- CrHfF7 (P21): r²SCAN largest spin moment on one atom 2.870 μB
- GeSnBr2I2 (R3m), uniaxial strain ∥ [1-100]: +2.4%: GGA-PBE (remark: doubtful) hole mass (harmonic mean over directions) 2.369 m_e
- Sn5S3Se7 (Cm), +2.4% shear strain between [010] and [100]: PET-OMAD-S+D3(BJ) (machine-learned potential) energy relative to the unstrained cell 1.511 meV/atom, shear stress 0.870 GPa
- TaSi2 (I4/mmm): GGA-PBEsol volume 14.4 Å³/atom; vs expt.: TaSi2 (P6422): volume 14.47 Å³/atom (diffraction)